DFT results

According to GGA-PBEsol, Sn2GeGa in Cm has a theoretical density of 7.059 g/cm³, an average nearest-neighbour interatomic distance of 2.728 angstrom, a lattice parameter along the a axis of 6.174 angstrom, a unit-cell edge length b of 5.497 angstrom, a c-axis lattice parameter of 5.965 angstrom and a β (conventional cell) of 118.0 degrees.
At the GGA-PBEsol level, rhombohedral NbTaAg₂O₆ in R3 (+3% (0001) biaxial strain) shows an ε⊥ (normal to the (0001) plane) of -3.178 %.
In the lab, InP (F-43m) shows a volume of 25.03 Å³/atom (diffraction). At the GFN1-xTB (tight binding) level, WZ InP shows a cell volume per atom of 26.7 Å³/atom.
At the PBE+U level, monoclinic VNi₂ScO₆ in P2₁/m shows a ΔHf of -2.16 eV/atom.
According to DFT-LDA, MgPb4Se3Te2 in Cm (+0.75% shear strain between [100] and [010]) has a mh* (harmonic average over directions) of 0.197 m_0.
According to HSE06@PBE, trigonal Cd₅MgO₆ in P31m has a calculated band gap of 1.50 eV.
At the r2SCAN meta-GGA level, SiGeO4 in P-421m shows a calculated band gap of 3.62 eV.
At the GGA-PBE level, cubic In₃SrNaP₄ in P4̄3m shows a calculated band gap of 0.27 eV.
According to rSCAN, orthorhombic Pd₃Pt₃GeSi₂ in Amm2 (-2.4% (001) biaxial strain) has a calculated band gap of 0.00 eV.
Experiment gives MgAu (Pm-3m) a volume of 17.31 Å³/atom (diffraction). At the BLYP level, CsCl-type MgAu shows a cell volume per atom of 18.5 Å³/atom.
At the SevenNet-l3i5 (machine-learned potential) level, Cu3Au-type Pt₃Mn (P = 3 GPa) shows a lowest q = 0 optical phonon frequency ν_opt (minus sign if imaginary) of 111.3 cm⁻¹.
According to PBE+D3(BJ), hexagonal MoSnSe₂Te₂ in P6̄m2 has a ΔHf of -0.28 eV/atom.
At the GGA-PBE level, TaBiV2O10 in Pm shows a ΔHf of -1.96 eV/atom.
At the GGA-PBEsol level, orthorhombic TiZr₂HfO₈ in C222 (uniaxial strain ε = +1.6% along [001]) shows a largest Zr–ligand distance in the first coordination shell of 2.159 angstrom and a ⟨ε⊥⟩ of -0.674 %.
According to PET-OMat-S (machine-learned potential), RuNi3Si8 in Cmmm has a cell volume per atom of 13.8 Å³/atom.
At the DFT-LDA level, orthorhombic Al₅NbTi₂ in Pmm2 (-1% (100) biaxial strain) shows a N(E) within ~0.2 eV of EF of 0.491 states/eV per atom.
According to GGA-PBE, InAl2P3 in Cmc21 (-2.25% biaxial strain in the (001) plane, other dimensions held) has an average nearest-neighbour interatomic distance of 2.372 angstrom, a minimum distance from Al to its nearest neighbors of 2.337 angstrom and a largest Al–ligand distance in the first coordination shell of 2.372 angstrom.
According to MACE-MPA-0 (machine-learned potential), rhombohedral TaTiB₂ in R3̄m has a bulk modulus B0 of 238 GPa.
According to r2SCAN meta-GGA, TaVMoO8 in Cm has a cell volume per atom of 13.3 Å³/atom.
At the HSE06@PBE level, quartz-type GaAsO₄ (-2% (0001) biaxial strain) shows a calculated band gap of 4.94 eV.
At the PBE+D3(BJ) level, trigonal MoWS₂Se₂ in P3m1 shows a cell volume per atom of 18.5 Å³/atom.
In experiments on PbCsCl3 (Pm-3m), the density is 4.168 g/cm³ (cubic perovskite, 323 K, X-ray) and a = 5.605 Å (diffraction). At the GGA-PBEsol level, cubic PbCsCl₃ in Pm3̄m shows a theoretical density of 4.212 g/cm³, an average nearest-neighbour interatomic distance of 3.034 angstrom, a lattice parameter along the a axis of 5.604 angstrom and an average Pb-site bond length (6 nearest neighbors) of 2.802 angstrom.
At the GGA-PBE level, orthorhombic AlGa₃P₃As in Amm2 (uniaxial strain ε = -2.4% along [100]) shows a cell volume per atom of 21.2 Å³/atom.
In the lab, SiC (cubic, F-43m) shows a smallest direct gap of 6.0 eV (300 K). According to GW (G0W0@PBE), 2H-SiC has a calculated direct band gap of 4.957 eV.